{"compound": "NbTa2Hf3C6", "space_group": "P-3m1, trigonal", "method": "r²SCAN+SOC", "average DOS within approximately ±0.4 eV of the Fermi level [states/eV per atom]": 0.267}
{"compound": "La4RuIr", "space_group": "Cmmm", "system": "(100) surface, 14.1 Å film", "method": "hybrid DFT (HSE06)", "average DOS within approximately ±0.2 eV of the Fermi level [states/eV per atom]": 0.414}
{"compound": "W2As3", "space_group": "C2/m, monoclinic", "system": "Ni atom occupying a W lattice site (Ni_{W}) (6-fold site), 1 in 12", "method": "DFT-PBEsol", "average DOS within approximately ±0.4 eV of the Fermi level [states/eV per atom]": 0.413}
{"compound": "Zn3HgS3Te", "space_group": "Cm, monoclinic", "system": "neutral Hg vacancy (V_{Hg}), 32-atom cell", "method": "DFT (r2SCAN)", "remark": "doubtful: the moment doesn't fit the electron count, so bands are partly filled on this k-mesh", "computed largest eigenvalue gap in the neighborhood of the Fermi level [eV]": 0.208, "computed energy gap between occupied and unoccupied states [eV]": 0.000}
{"compound": "NiThSi", "space_group": "I41md, tetragonal", "method": "SevenNet-l3i5 (machine-learned potential)", "formation energy per atom [eV per atom]": -0.8}
{"compound": "scheelite-type yttrium orthovanadate", "space_group": "I41/a, tetragonal", "system": "Bi atom occupying an Y lattice site (Bi_{Y}), 12.5% Bi", "measured": "undoped YVO4 (zircon, I41/amd): band gap = 3.8 eV (single crystal, optical absorption and reflectance)", "method": "DFT (LDA)", "computed largest eigenvalue gap in the neighborhood of the Fermi level [eV]": 2.639, "computed energy gap between occupied and unoccupied states [eV]": 2.639}
{"compound": "In2Mg2Sr2Ba(11-20) surface", "space_group": "R-3m, rhombohedral", "system": "13.0 Å film", "method": "DFT (r2SCAN)", "average DOS within approximately ±0.2 eV of the Fermi level [states/eV per atom]": 0.698}
{"compound": "V2Ta2SrO11", "space_group": "Cm, monoclinic", "method": "hybrid DFT (HSE06)", "computed largest eigenvalue gap in the neighborhood of the Fermi level [eV]": 4.196, "computed energy gap between occupied and unoccupied states [eV]": 4.196}